Calculated properties

Crystal	Space group	Case	Method	Remark	Result	measured
TiO2	Pnma	+2.25% shear strain between [100] and [010]	DFT (PBEsol)	-	wavenumber of the lowest-lying optical phonon at the Brillouin zone centre (negative if imaginary) 30.10 1/cm; one-third of the trace of the high-frequency dielectric tensor 4.351; zero-frequency electronic refractive index (directional average) 2.086	unstrained TiO2 (phase not stated): refractive index = 2.71 (average index); unstrained TiO2 (rutile, P42/mnm): electronic permittivity = 7.37 (weighted mean over directions)
goethite (HFeO2)	Pnma	+1% biaxial strain in the (010) plane	SevenNet-0 (machine-learned potential)	-	strain energy 1.220 meV per atom; average in-plane stress (tensile positive) 2.149 GPa	-
Li$_2$IrGa	F$\bar{4}$3m, #216	-	DFT (PBE)	-	atomic volume 13 Å³ per atom	Li2IrGa (Fm-3m): volume = 13.77 Å³/atom (diffraction)
CuSn$_3$	P6$_3$/mmc, #194	-	r2SCAN+D3(BJ)	doubtful: it includes the strain energy of another functional's geometry	ΔH$_f$ 0.3 eV atom⁻¹	-
InB4Sb5	R3m	-	DFT (PBE)	-	DOS near E$_F$ (about ±0.2 eV) 0.256 states/eV per atom	-
Sn2GeSi	P3m1	-	RPBE	-	wavenumber of the lowest-lying optical phonon at the Brillouin zone centre (negative if imaginary) 43.11 1/cm	-
InGa$_2$N$_3$	I$\bar{4}$m2, #119	-2% strain applied along the [001] axis	DFT (PBEsol)	-	average strain perpendicular to the loading direction 0.766 %	-
Al$_2$AsSb	P3m1, #156	-	DFT (PBE)	without LO-TO splitting	maximum zone-center phonon frequency (no LO-TO splitting) 345 1/cm	-
SnF$_2$	P4$_2$/mnm, #136	-	PBE0@PBE	-	theoretical electronic band gap 4.2 eV	-
CaMgFeH$_6$	F$\bar{4}$3m, #216	-	DFT-LDA	-	Hill-averaged shear modulus G$_H$ 54.75 GPa; Young's modulus (Voigt–Reuss–Hill average) 132.8 GPa; elastic stiffness c11 162.9 GPa; elastic stiffness c12 34.37 GPa; elastic stiffness c44 49.18 GPa	-
Fe$_2$CoPd	P4/mmm, #123	biaxially strained by -1.5% in the (001) plane	PET-OMat-S (machine-learned potential)	-	atomic volume 13 Å³ per atom	-
InGaSb2	R-3m	-	DFT (PBEsol)	-	theoretical electronic band gap 0.0 eV	Ga0.5In0.5Sb (alloy, F-43m): band gap = 0.34 eV
tetragonal Ruddlesden-Popper Sr$_3$Hf$_2$O$_7$	-	biaxially strained by +0.8% in the (001) plane	DFT (PBE)	-	m$_e$* 0.52 m_0	-
NbMoSe$_4$	P$\bar{6}$m2, #187	biaxially strained by -0.75% in the (0001) plane	DFT (PBEsol)	-	DOS near E$_F$ (about ±0.2 eV) 0.464 states/eV per atom	-
Ni$_2$Cu$_3$	R$\bar{3}$m, #166	-	DFT (PBEsol)	-	DOS near E$_F$ (about ±0.2 eV) 0.929 states/eV per atom; spin polarisation near the Fermi level -50.94 %; maximum local spin moment 0.350 Bohr magnetons	-
CoNiSi$_4$	P4/mmm, #123	-	DFT-LDA	-	DOS near E$_F$ (about ±0.2 eV) 0.194 states/eV per atom	-
spinel ZnIn$_2$O$_4$	-	-	DFT (PBE)	-	ΔH$_f$ -1.5 eV atom⁻¹	-
In$_4$NSb$_3$	Cm, #8	-	PET-MAD-S 1.6 (machine-learned potential)	-	ΔH$_f$ 0.0 eV atom⁻¹	-
Mg2Cd2SSeTe2	Pmm2	-1% biaxial strain in the (001) plane	DFT (PBE)	doubtful	harmonic mean of the directional hole effective masses 0.313 m_0	-
In$_2$Te$_3$	-	2D sheet, in the Sb$_2$Te$_3$ lattice	rSCAN	doubtful	DOS near E$_F$ (about ±0.2 eV) 0.279 states/eV per atom	-
AgAl3	P4/mmm	on the lattice of CuAl3	r2SCAN meta-GGA	without LO-TO splitting	maximum zone-center phonon frequency (no LO-TO splitting) 376 1/cm	-
Ge2N2O	Cmc21	-	DFT (PBEsol)	doubtful: it includes the strain energy of another functional's geometry	ΔH$_f$ -0.6 eV atom⁻¹	-
BiSbS$_3$	-	2D sheet	DFT (PBE)	doubtful	ionisation energy 6.1 eV	-
InAlPAs	P3m1, #156	-	GW (G0W0@PBE)	-	theoretical electronic band gap 1.3 eV	-
marcasite FeS$_2$	Pnnm, #58	-	DFT (PBE)	-	theoretical electronic band gap 0.8 eV	-
Li2HgGeO4	C2221	+1.5% uniaxial strain along [010]	HSE06@PBE	-	theoretical electronic band gap 3.0 eV	-
AsNbO$_4$	Cmmm, #65	-	GW (G0W0@PBE)	-	theoretical direct band gap 0.962 eV	-
In$_3$PAsSb	Cm, #8	biaxially strained by -3.6% in the (001) plane	DFT (PBE)	-	a-axis length 14.13 angstrom; length of lattice vector b 4.270 angstrom; length of lattice vector c 12.86 angstrom; mass per unit volume 5.388 g cm⁻³; average nearest-neighbor distance ⟨d$_{NN}$⟩ 2.624 angstrom; min. P–1NN distance 2.549 angstrom	-
zincblende ZnTe	-	biaxially strained by -1% in the (001) plane	DFT (PBE)	without LO-TO splitting	maximum zone-center phonon frequency (no LO-TO splitting) 176 1/cm	unstrained ZnTe (zinc blende, F-43m): highest zone-centre phonon = 177 cm⁻¹ (single crystal, 300 K, off-resonance Raman)
TiMoN$_2$	P$\bar{3}$m1, #164	-	revTPSS	-	DOS near E$_F$ (about ±0.2 eV) 0.273 states/eV per atom; average Fermi velocity 3.628 10⁵ m/s	-
zincblende CdS	-	-	DFT (PBEsol)	-	atomic volume 25 Å³ per atom	volume = 24.81 Å³/atom (diffraction)
C15 CaPd$_2$	-	P = 6 GPa	DFT (PBEsol)	-	atomic volume 18 Å³ per atom	-